DFT results

Compound; Symmetry; Case; Theory; Volume [Å³ per atom]; measured
LaCuO3; R-3c; -; PET-OMAD-S (machine-learned potential); 11.5; volume 11.54 Å³/atom (diffraction)
MoZr3; Immm; -; EAM (force field); 20.7; -
O4SiSr2; I4/mmm; -; rigid-ion Morse (force field); 12.5; -
BaSrAsI; R3m; -1.6% biaxial strain in the (11-20) plane; r2SCAN; 38.3; -
H6OsTh; R-3m; at 2 GPa; PBEsol+SOC; 8.2; -
ordered Zn0.5Hg0.5S0.25Se0.5Te0.25; Pmm2; -; HSE06; 26.6; -
CSi7; Pmm2; -2.4% uniaxial strain along [100]; MEAM (force field); 17.4; -
SnSi3; Imm2; -1.6% uniaxial strain along [001]; GFN1-xTB (tight binding); 24.0; -
In5Ni; P4/mmm; -; PET-OMat-S (machine-learned potential); 23.6; -
ordered Sn0.5Ge0.5S0.25Se0.75; R3m; +1.5% uniaxial strain along [11-20]; HSE06; 25.0; -
AlO6ScY2; C2/m; -; HSE06; 11.2; -
Ba2O3Sc; Immm; +0.75% uniaxial strain along [001]; MACE-MPA-0 (machine-learned potential); 19.5; -
ordered ZnS0.5Se0.5; R3m; +2% biaxial strain in the (0001) plane; MACE-MPA-0+D3(BJ) (machine-learned potential); 21.7; -
AlAuScZn; F-43m; -; PBEsol+SOC; 16.5; -
MgC2; P42/mnm; +1% biaxial strain in the (001) plane; LDA; 12.3; -
ordered AlP0.25As0.75; Pmm2; -; GFN1-xTB (tight binding); 21.5; -